DFT results

We ran r²SCAN on trigonal Cs2La2OSe3 [P3m1] and found that its mean atomic volume is 32 A^3/atom.
When monoclinic CoFe3Pt2 [P2/m] is calculated with PET-OMat-S (machine-learned potential), the mean atomic volume is 13 A^3/atom.
We ran MACE-MPA-0 (machine-learned potential) on rhombohedral AlLiO6Pb2 [R3] and found that its mean atomic volume is 12 A^3/atom.
When Ni2Mo3O8 [P63mc] (+1% uniaxial strain along [0001]) is calculated with r²SCAN (remark: doubtful: a label or description may not fit the structure that was computed), the mean atomic volume is 11 A^3/atom.
When orthorhombic MgS2Sn [Pmmm] is calculated with PBEsol, the mean atomic volume is 21 A^3/atom.
We ran PET-OMat-S (machine-learned potential) on orthorhombic MoTa3W2 [Cmmm] and found that its mean atomic volume is 17 A^3/atom.
We ran CHGNet 0.3.0 (machine-learned potential) on orthorhombic Ag3CuO12V4 [Immm] (-1.5% isotropic strain within the (001) plane) and found that its mean atomic volume is 10 A^3/atom.
We ran PET-OMat-S (machine-learned potential) on tetragonal Au4Ca2GaGe3 [P-4m2] (+1% uniaxial strain parallel to [001]) and found that its mean atomic volume is 21 A^3/atom.
We ran rev-vdW-DF2 on AgGaSTe [P3m1] and found that its mean atomic volume is 24 A^3/atom.
We ran PET-MAD-S 1.6 (machine-learned potential) on rhombohedral C4MoZr3 [R-3m] and found that its mean atomic volume is 12 A^3/atom.
When tetragonal CuTe2Tl [I-42d] is calculated with MACE-MPA-0 (machine-learned potential), the mean atomic volume is 32 A^3/atom.
When Y3ScO6 [R-3] (at 8 GPa) is calculated with PET-OMat-S (machine-learned potential), the mean atomic volume is 14 A^3/atom.
When trigonal Be3HgS3Te [P3m1] is calculated with PBEsol, the mean atomic volume is 19 A^3/atom.
We ran PET-MAD-S 1.6 (machine-learned potential) on orthorhombic In4NP2Sb [Pmm2] and found that its mean atomic volume is 25 A^3/atom.
We ran vdW-DF2 on Cu4Zn2SnGeSe8 [C2] (at 0.5 GPa) and found that its mean atomic volume is 25 A^3/atom.
We ran r²SCAN on Nb4Cu3Rh [Pmmm] and found that its mean atomic volume is 15 A^3/atom.
When trigonal CGe4Si [P3m1] (-1% isotropic strain within the (0001) plane) is calculated with GFN1-xTB (tight binding), the mean atomic volume is 19 A^3/atom.
When pyrite-type N2Si (-1.2% isotropic strain within the (001) plane) is calculated with GFN1-xTB (tight binding), the mean atomic volume is 8 A^3/atom.
When trigonal Cd7HgS6Se2 [P3m1] is calculated with PBEsol+D3(BJ), the mean atomic volume is 25 A^3/atom.
When tetragonal MgNi5Sn [P4/mmm] is calculated with PBEsol, the mean atomic volume is 13 A^3/atom.
We ran r²SCAN on orthorhombic PdSn4Sr [Cmcm] and found that its mean atomic volume is 26 A^3/atom.
We ran PBEsol on orthorhombic MoNb6Rh [Pmmm] and found that its mean atomic volume is 17 A^3/atom.
When cubic IrSbTe [P2_13] is calculated with MACE-MPA-0+D3(BJ) (machine-learned potential), the mean atomic volume is 22 A^3/atom.
We ran PBEsol on CGeZr2 MAX phase and found that its mean atomic volume is 16 A^3/atom.
When trigonal Ba3HfO9Sc2 [P-3m1] (+0.5% isotropic strain within the (0001) plane) is calculated with vdW-DF-cx, the mean atomic volume is 15 A^3/atom.
We ran PBEsol on Mg2ZnCdO4 [P1] (Cm order) and found that its mean atomic volume is 10 A^3/atom.
We ran r²SCAN on monoclinic Co3Ge4Ir [C2/m] and found that its mean atomic volume is 14 A^3/atom.
When orthorhombic Se8TaW3 [Pmm2] (+0.8% isotropic strain within the (010) plane) is calculated with rev-vdW-DF2, the mean atomic volume is 21 A^3/atom.
We ran PBEsol on tetragonal CoFe4Mn4 [I4/mmm] and found that its mean atomic volume is 10 A^3/atom.
We ran r²SCAN on rhombohedral HgS2Se3Zn4 [R3m] (-1.6% isotropic strain within the (10-10) plane) and found that its mean atomic volume is 22 A^3/atom.
When FeMnCo2Ni8 [P-31m] is calculated with PBEsol, the mean atomic volume is 11 A^3/atom.
When arsenopyrite-type rhodium diantimonide (+2.4% uniaxial strain parallel to [100]) is calculated with N12, the mean atomic volume is 21 A^3/atom. In experiments on unstrained RhSb2 (P21/c), the volume is 21.58 Å³/atom (diffraction).